Simulation summary

Calculations on Ca2HFBr2 [P-4m2] with HSE (remark: doubtful: two programs disagree under PBEsol) yield a c lattice constant of 8.837 angstrom.
Calculations on Fe2PtAl3 [P4/mmm] (-2% uniaxial strain along [100]) with r²SCAN yield a c lattice constant of 8.702 angstrom, a density of 8.721 g cm⁻³, an average nearest-neighbor distance ⟨dNN⟩ of 2.477 angstrom, a minimum distance from Al to its nearest neighbors of 2.431 angstrom, a longest Al–X distance (X = first-shell neighbor) of 2.972 angstrom and an average Poisson strain of 0.892 %.
Calculations on Ti₂CoCuAl₄ [R-3m, no. 166] (-1% equibiaxial strain in (11-20)) with r²SCAN yield a c lattice constant of 20.51 angstrom, a density of 4.854 g cm⁻³, an average nearest-neighbor distance ⟨dNN⟩ of 2.493 angstrom, a minimum distance from Cu to its nearest neighbors of 2.656 angstrom, a longest Cu–X distance (X = first-shell neighbor) of 2.915 angstrom and a strain perpendicular to the (11-20) plane of 1.384 %.
With r²SCAN, we obtain for KNaTl₂Cl₈ [I-4, no. 82] (under uniaxial strain of -1% in the [100] direction) a c lattice constant of 15.02 angstrom, a density of 3.664 g cm⁻³, an average nearest-neighbor distance ⟨dNN⟩ of 2.558 angstrom, a minimum distance from K to its nearest neighbors of 3.093 angstrom, a longest K–X distance (X = first-shell neighbor) of 3.249 angstrom and an average Poisson strain of 0.356 %.
With GGA-PBEsol, we obtain for MnCo₄Al₅ [P4/mmm, no. 123] (under uniaxial strain of +1.5% in the [100] direction) a c lattice constant of 14.38 angstrom, a density of 6.115 g cm⁻³, an average nearest-neighbor distance ⟨dNN⟩ of 2.457 angstrom, a minimum distance from Al to its nearest neighbors of 2.447 angstrom, a longest Al–X distance (X = first-shell neighbor) of 3.130 angstrom and an average Poisson strain of -0.453 %.
With r2SCAN+rVV10, we obtain for TiMo₃Se₂Te₆ [P3m1, no. 156] (remark: doubtful: two programs disagree under rev-vdW-DF2) a c lattice constant of 27.68 angstrom.
Calculations on Ta2VO6 [P42/mnm] (+2% biaxial strain in the (100) plane) with r²SCAN (remark: not the ground state) yield a c lattice constant of 9.308 angstrom, a density of 7.992 g cm⁻³, an average nearest-neighbor distance ⟨dNN⟩ of 2.009 angstrom, a minimum distance from O to its nearest neighbors of 1.990 angstrom, a longest O–X distance (X = first-shell neighbor) of 2.139 angstrom and a strain perpendicular to the (100) plane of -2.483 %. As measured, unstrained Ta2VO6 (P42/mnm) has a = 4.667, c = 9.129 Å (diffraction).
With r²SCAN, we obtain for YZnSn [P63/mmc] (+0.5% biaxial strain in the (0001) plane) (remark: doubtful: the k-mesh, or the interpolation on it, may be too coarse) a c lattice constant of 7.477 angstrom, a minimum distance from Y to its nearest neighbors of 3.236 angstrom, a longest Y–X distance (X = first-shell neighbor) of 3.236 angstrom and a strain perpendicular to the (0001) plane of -0.695 %.
Calculations on MnFe₆Ge [P-6m2, no. 187] (under uniaxial strain of +1.2% in the [11-20] direction) with r²SCAN yield a c lattice constant of 4.279 angstrom, a density of 7.873 g cm⁻³, an average nearest-neighbor distance ⟨dNN⟩ of 2.495 angstrom, a minimum distance from Mn to its nearest neighbors of 2.502 angstrom, a longest Mn–X distance (X = first-shell neighbor) of 2.947 angstrom and an average Poisson strain of -2.562 %.
Calculations on K₂CdCl₄ [C2/m, no. 12] with GGA-PBEsol (remark: doubtful) yield a c lattice constant of 8.194 angstrom and a ⟨d⟩ from the Cd site to its 2 NNs of 2.556 angstrom.
Calculations on Au₉InSn₂ [P-6m2, no. 187] with r²SCAN (remark: doubtful: two programs disagree under PBEsol) yield a c lattice constant of 22.32 angstrom.
Calculations on C₆H₁₄N₈NiO₂ [P2₁/c, no. 14] with r2SCAN+rVV10 (remark: doubtful) yield a c lattice constant of 14.79 angstrom. In experiments on it, a = 5.438, b = 6.677, c = 15.437 Å (single crystal, 100 K, single-crystal X-ray diffraction, on the paper's own axes).
With r²SCAN, we obtain for La₄Ag₂PbGa [R-3m, no. 166] (under uniaxial strain of +2.4% in the [11-20] direction) a c lattice constant of 26.60 angstrom, a density of 7.516 g cm⁻³, an average nearest-neighbor distance ⟨dNN⟩ of 3.241 angstrom, a minimum distance from Ag to its nearest neighbors of 3.238 angstrom, a longest Ag–X distance (X = first-shell neighbor) of 3.913 angstrom and an average Poisson strain of -0.908 %.
Calculations on pretulite (scandium phosphate) (under uniaxial strain of +0.8% in the [100] direction) with r²SCAN yield a c lattice constant of 5.790 angstrom, a density of 3.666 g cm⁻³, an average nearest-neighbor distance ⟨dNN⟩ of 1.640 angstrom, a minimum distance from Sc to its nearest neighbors of 2.163 angstrom, a longest Sc–X distance (X = first-shell neighbor) of 2.262 angstrom and an average Poisson strain of -0.120 %. In experiments on unstrained ScPO4 (tetragonal, I41/amd), a = 6.578, c = 5.79 Å and the density is 3.7 g/cm³.
With GGA-PBEsol, we obtain for CrFe₅In₂ [I4/mmm, no. 139] (remark: doubtful) a c lattice constant of 11.68 angstrom.
With r²SCAN, we obtain for AgCuBi [I4/mmm, no. 139] (under uniaxial strain of +2.4% in the [100] direction) a c lattice constant of 12.83 angstrom, a density of 10.34 g cm⁻³, an average nearest-neighbor distance ⟨dNN⟩ of 2.725 angstrom, a minimum distance from Ag to its nearest neighbors of 2.648 angstrom, a longest Ag–X distance (X = first-shell neighbor) of 3.105 angstrom and an average Poisson strain of -0.709 %.
With r²SCAN, we obtain for Pt₅Pd₂Zn [I4/mmm, no. 139] (+1.2% equibiaxial strain in (100)) a c lattice constant of 15.92 angstrom, a density of 17.27 g cm⁻³, an average nearest-neighbor distance ⟨dNN⟩ of 2.736 angstrom, a minimum distance from Pt to its nearest neighbors of 2.725 angstrom, a longest Pt–X distance (X = first-shell neighbor) of 2.871 angstrom and a strain perpendicular to the (100) plane of -1.633 %.
With r²SCAN, we obtain for BaCaPH [P63mc] (remark: doubtful) a c lattice constant of 10.82 angstrom.
With r²SCAN, we obtain for HfScIr₂ [P4₂/mmc, no. 131] (under uniaxial strain of +3.6% in the [100] direction) a c lattice constant of 6.576 angstrom, a density of 14.75 g cm⁻³, an average nearest-neighbor distance ⟨dNN⟩ of 2.806 angstrom, a minimum distance from Hf to its nearest neighbors of 2.798 angstrom, a longest Hf–X distance (X = first-shell neighbor) of 2.817 angstrom and an average Poisson strain of -1.718 %.
With HSE, we obtain for SrO₂ (strontium peroxide) [I4/mmm, no. 139] (under uniaxial strain of +2% in the [100] direction) a c lattice constant of 6.659 angstrom, a density of 4.697 g cm⁻³, an average nearest-neighbor distance ⟨dNN⟩ of 1.842 angstrom, a minimum distance from Sr to its nearest neighbors of 2.597 angstrom, a longest Sr–X distance (X = first-shell neighbor) of 2.625 angstrom and an average Poisson strain of -0.561 %. When unstrained SrO2 (CaC2 type, I4/mmm) is measured, c = 6.59 Å. When unstrained SrO2 (I4/mmm) is measured, the density is 4.78 g/cm³.
Calculations on C₁₃H₁₁Br₂N₂Sb [Cm, no. 8] (at 2 GPa) with r²SCAN yield a c lattice constant of 5.322 angstrom, a density of 2.463 g cm⁻³, an average nearest-neighbor distance ⟨dNN⟩ of 1.281 angstrom, a minimum distance from N to its nearest neighbors of 1.328 angstrom and a longest N–X distance (X = first-shell neighbor) of 1.352 angstrom. In the lab, C13H11Br2N2Sb (Cm) shows a = 7.781, b = 16.546, c = 5.573 Å (single crystal, 120 K, single-crystal X-ray diffraction, on the paper's own axes).
Calculations on OsTlBr₆ [R-3m, no. 166] (under uniaxial strain of +0.75% in the [11-20] direction) with r²SCAN yield a c lattice constant of 8.512 angstrom, a density of 5.622 g cm⁻³, an average nearest-neighbor distance ⟨dNN⟩ of 2.590 angstrom, a minimum distance from Br to its nearest neighbors of 2.466 angstrom and a longest Br–X distance (X = first-shell neighbor) of 2.467 angstrom.
With r²SCAN, we obtain for C11b molybdenum digermanide (under uniaxial strain of -1.5% in the [100] direction) a c lattice constant of 8.214 angstrom, a density of 8.947 g cm⁻³, an average nearest-neighbor distance ⟨dNN⟩ of 2.667 angstrom, a minimum distance from Mo to its nearest neighbors of 2.686 angstrom, a longest Mo–X distance (X = first-shell neighbor) of 2.779 angstrom and an average Poisson strain of 0.334 %. Measurements on unstrained MoGe2 (β, I4/mmm) find a = 3.313, c = 8.195 Å (X-ray diffraction). Measurements on unstrained MoGe2 (β, MoSi2 type, I4/mmm) find a density of 8.91 g/cm³ (calculated from X-ray cell).
Calculations on Rb₂K₂ZnP₂ [R-3m, no. 166] (under uniaxial strain of +3.6% in the [1-100] direction) with HSE yield a c lattice constant of 26.02 angstrom, a density of 2.383 g cm⁻³, an average nearest-neighbor distance ⟨dNN⟩ of 2.860 angstrom, a minimum distance from Zn to its nearest neighbors of 2.216 angstrom, a longest Zn–X distance (X = first-shell neighbor) of 2.216 angstrom and an average Poisson strain of -0.786 %.
Calculations on Pb₄GeS₂Se₃ [R-3m, no. 166] (-1.5% equibiaxial strain in (11-20)) with HSE yield a c lattice constant of 51.20 angstrom, a density of 7.610 g cm⁻³, an average nearest-neighbor distance ⟨dNN⟩ of 2.910 angstrom, a minimum distance from S to its nearest neighbors of 2.934 angstrom, a longest S–X distance (X = first-shell neighbor) of 2.981 angstrom and a strain perpendicular to the (11-20) plane of 1.079 %.
With GGA-PBEsol, we obtain for KSmO₂ [R-3m, no. 166] (under uniaxial strain of +0.75% in the [11-20] direction) a c lattice constant of 18.38 angstrom, a density of 5.528 g cm⁻³, an average nearest-neighbor distance ⟨dNN⟩ of 2.453 angstrom, a minimum distance from K to its nearest neighbors of 2.791 angstrom, a longest K–X distance (X = first-shell neighbor) of 2.803 angstrom and an average Poisson strain of -0.185 %. Measurements on unstrained KSmO2 (α-NaFeO2 type, R-3m) find a = 3.55, c = 18.55 Å (X-ray powder diffraction) and a density of 5.43 g/cm³ (powder, directly measured, not X-ray density).
Calculations on SrCaMg₂Cu₄ [P4/mmm, no. 123] (under uniaxial strain of +2% in the [100] direction) with r²SCAN yield a c lattice constant of 26.52 angstrom, a density of 4.505 g cm⁻³, an average nearest-neighbor distance ⟨dNN⟩ of 2.733 angstrom, a minimum distance from Cu to its nearest neighbors of 2.469 angstrom, a longest Cu–X distance (X = first-shell neighbor) of 2.762 angstrom and an average Poisson strain of -0.729 %.
With r²SCAN, we obtain for ilmenite-type zinc metagermanate [R-3, no. 148] (-0.75% equibiaxial strain in (11-20)) a c lattice constant of 13.76 angstrom, a density of 6.293 g cm⁻³, an average nearest-neighbor distance ⟨dNN⟩ of 1.893 angstrom, a minimum distance from O to its nearest neighbors of 1.866 angstrom, a longest O–X distance (X = first-shell neighbor) of 1.997 angstrom and a strain perpendicular to the (11-20) plane of 0.546 %. Measurements on ZnGeO3 (ilmenite type, high-pressure phase, R-3) find a = 4.957, c = 13.86 Å.
With r²SCAN, we obtain for TiVN2 [R-3m] (+2.4% uniaxial strain along [11-20]) a c lattice constant of 14.30 angstrom, a density of 5.734 g cm⁻³, an average nearest-neighbor distance ⟨dNN⟩ of 2.075 angstrom, a minimum distance from Ti to its nearest neighbors of 2.084 angstrom, a longest Ti–X distance (X = first-shell neighbor) of 2.108 angstrom and an average Poisson strain of -0.610 %.
With r²SCAN, we obtain for CoIrAgAl₃ [I4/mmm, no. 139] (remark: doubtful) a c lattice constant of 20.33 angstrom.
Calculations on Ge₃Si₂C [P3m1, no. 156] (-2% equibiaxial strain in (10-10)) with r²SCAN yield a c lattice constant of 18.12 angstrom, a density of 4.477 g cm⁻³, an average nearest-neighbor distance ⟨dNN⟩ of 2.165 angstrom, a minimum distance from Ge to its nearest neighbors of 1.999 angstrom, a longest Ge–X distance (X = first-shell neighbor) of 2.411 angstrom and a strain perpendicular to the (10-10) plane of 1.187 %.
Calculations on V₈Zn [I4/mmm, no. 139] (under uniaxial strain of +0.5% in the [100] direction) with r²SCAN yield a c lattice constant of 3.087 angstrom, a density of 6.523 g cm⁻³, an average nearest-neighbor distance ⟨dNN⟩ of 2.560 angstrom, a minimum distance from Zn to its nearest neighbors of 2.631 angstrom, a longest Zn–X distance (X = first-shell neighbor) of 3.087 angstrom and an average Poisson strain of -0.258 %.